Q: What does HSE06 hybrid DFT give for YLiGeSe$_{4}$ [Pnma]?
A: The computed direct band gap is 2.02 eV and the computed band-gap energy (incl. SOC) is 1.88 eV.

Q: What does DFT (PBEsol) give for a neutral O vacancy defect ($\mathrm{Vac_{O}}$) in OsCaBa$_{2}$O$_{6}$ [Fm$\bar{3}$m]?
A: The vacancy-induced Δμ$_{tot}$ is 0.80 Bohr magnetons.

Q: What does r2SCAN meta-GGA give for Ra2Hf6N9 [P-31m]?
A: The shear modulus G is 88 GPa and the modulus of elasticity is 221 GPa.

Q: What does r2SCAN+rVV10 give for Zn$_{7}$GeF$_{16}$ [Pm]?
A: The ρ$_{calc}$ is 4.89 g/cm3, the formation energy with respect to competing phases is 50 meV per atom and the E$_{coh}$ is 3.75 eV/atom.

Q: What does HSEsol give for HfNI [Pmmn]?
A: The net magnetic moment μ is 0.00 μB per atom.

Q: What does HSE06 hybrid DFT give for MoSeS [Cm]?
A: The computed direct band gap is 1.96 eV and the computed band-gap energy (incl. SOC) is 1.54 eV.
When MoSeS (P3m1) is measured, the optical gap is 1.78 eV (film, 1 layer, 0 K, photoluminescence of the neutral exciton).

Task: estimate the r2SCAN meta-GGA result for Ru$_{3}$Si [P4/mmm].
Answer: formation energy from the elements -0.25 eV/atom

Q: What does r2SCAN+rVV10 give for ordered CaSe$_{0.5}$S$_{0.5}$ [P6$_{3}$/mmc]?
A: The ρ$_{calc}$ is 3.25 g/cm3, the formation energy with respect to competing phases is 41 meV per atom and the E$_{coh}$ is 4.92 eV/atom.